Q: What does DFT (r2SCAN) give for Ba3AlO4F (I4/mcm) (on the lattice of Sr3AlO4F) (remark: doubtful)?
A: The harmonic mean of the directional hole effective masses is 2.095 mₑ.

Task: estimate the hybrid DFT (HSE06) result for PbSn4Te5 (R-3m, #166).
Answer: theoretical band gap 0.4 eV

Task: estimate the hybrid DFT (HSE06) result for YbPd3B2 (P6/mmm, #191).
Answer: density of states within about 0.2 eV of the Fermi energy 0.242 states/eV per atom

Task: estimate the DFT (r2SCAN) result for ordered MgP0.5Sb1.5 (Cmc21, #36).
Answer: B_0 40 GPa

Task: estimate the DFT (r2SCAN) result for MnRhCoSi (F-43m, #216) ((001) plane strained biaxially by -1%).
Answer: magnetic moment per atom 1.3 μ_B/atom

Q: What does DFT (PBEsol) give for GaAlBAs2P (P1) (P1 order with 56% unlike pairs) (remark: doubtful: it relaxed to a cell whose proportions differ from the given one's by over 8%)?
A: The heat of formation is -0.1 eV per atom.

Q: What does hybrid DFT (HSE06) give for Pb2CdSnTe4 (R3m, #160) ([0001] axis strained by -1.5%, remaining dimensions unchanged)?
A: The uniaxial stress (tension positive) is -0.986 GPa.

Task: estimate the hybrid DFT (HSE06) result for K2MnCl4Br2 (I4/mmm, #139).
Answer: theoretical band gap 1.3 eV

Q: What does SevenNet-l3i5 (machine-learned potential) give for CsBH2F2 (P1, #1)?
A: The heat of formation is -1.7 eV per atom.

Task: estimate the rev-vdW-DF2 result for CoNiCl6 (P-31m, #162) (+3% [0001] uniaxial strain).
Answer: cell volume per atom 22 Å^3/atom

In experiments on CuBiW2O8 (P1) at ambient pressure, the band gap is 1.97 eV (powder, band-edge photoluminescence).
Task: estimate the sX-LDA result for CuBiW2O8 (P1, #1) (pressure: 5 GPa).
Answer: theoretical band gap 2.1 eV

Task: estimate the DFT (PBEsol) result for LaPtAuAl2 (P4/nmm, #129).
Answer: cell volume per atom 20 Å^3/atom

Task: estimate the rev-vdW-DF2 result for ordered ZrS1.2Te0.8 (P3m1, #156).
Answer: theoretical band gap 0.0 eV

In experiments on Rb2SnCl6 (Fm-3m), the volume is 28.94 Å³/atom (diffraction).
Q: What does MACE-MPA-0 (machine-learned potential) give for vacancy-ordered double perovskite Rb2SnCl6?
A: The cell volume per atom is 32 Å^3/atom.

Q: What does DFT (r2SCAN) give for CdFe3N4 (Pc, #7)?
A: The density of states within about 0.4 eV of the Fermi energy is 0.535 states/eV per atom.

Task: estimate the DFT-LDA result for MgHg3Se3Te (P3m1, #156) (remark: doubtful: it includes the strain energy of another functional's geometry).
Answer: heat of formation -0.4 eV per atom

Task: estimate the vdW-DF3-opt1 result for LiCdI3 (C2/m, #12).
Answer: electron effective mass m* 0.34 mₑ

Task: estimate the DFT (PBEsol) result for Cd5Mg2STe6 (Cm, #8).
Answer: electron effective mass m* 0.10 mₑ

Q: What does RS-DDH give for ordered AlSb0.875As0.125 (Fmm2, #42)?
A: The theoretical direct gap E_g,dir is 1.569 eV.

Task: estimate the MS0 result for PbTl2Se2O8 (R-3m, #166) (remark: doubtful).
Answer: harmonic mean of the directional hole effective masses 2.490 mₑ

Q: What does DFT (r2SCAN) give for Ru2Ir9Co (P4/mmm, #123) (pressure: 4.5 GPa)?
A: The (V − V_0)/V_0 is -1.247 %.

Task: estimate the hybrid DFT (HSE06) result for La3Sb2Te (P-3m1, #164) (remark: without LO-TO splitting).
Answer: highest Γ-point phonon frequency 147 cm-1

Q: What does DFT (r2SCAN) give for ordered In0.125Al0.875As (Pmm2, #25)?
A: The heat of formation is -0.6 eV per atom.

Task: estimate the RPA@r2SCAN result for In2Si5 (R-3m, #166) (remark: doubtful: it includes the strain energy of another functional's geometry).
Answer: heat of formation 0.5 eV per atom

Q: What does DFT (r2SCAN) give for PtZn2Ge (P63/mmc, #194)?
A: The density of states within about 0.2 eV of the Fermi energy is 0.168 states/eV per atom.

Task: estimate the r2SCAN+rVV10 result for LiRhSe2 (P-3m1, #164) (pressure: 4 GPa).
Answer: theoretical direct gap E_g,dir 0.855 eV

Task: estimate the LDA+U result for FeBi2O6 (Pnnm, #58).
Answer: density of states within about 0.4 eV of the Fermi energy 0.290 states/eV per atom, spin polarisation near the Fermi level 13.61 % and highest spin magnetic moment among all atomic sites 2.829 μ_B

Q: What does HSE06+D3(BJ) give for W3VSe8 (P-6m2, #187) ((10-10) plane strained biaxially by -1.6%)?
A: The magnetic moment per atom is 0.1 μ_B/atom.

Q: What does GAM give for Hf3ScAs2 (P-4m2, #115)?
A: The heat of formation is -0.4 eV per atom.

Q: What does DFT (r2SCAN) give for MgCd6S7 (R3m, #160)?
A: The harmonic mean of the directional hole effective masses is 0.488 mₑ.

Experiment gives unstrained PbO2 (β, P42/mnm) an optical gap of 1.7 eV.
Q: What does HSE12s give for rutile PbO2 ((110) in-plane biaxial strain of +1%, no out-of-plane cell relaxation)?
A: The theoretical band gap is 0.0 eV.

Q: What does DFT (PBEsol) give for Pb5MgSe3Te3 (P3m1, #156)?
A: The heat of formation is -0.5 eV per atom.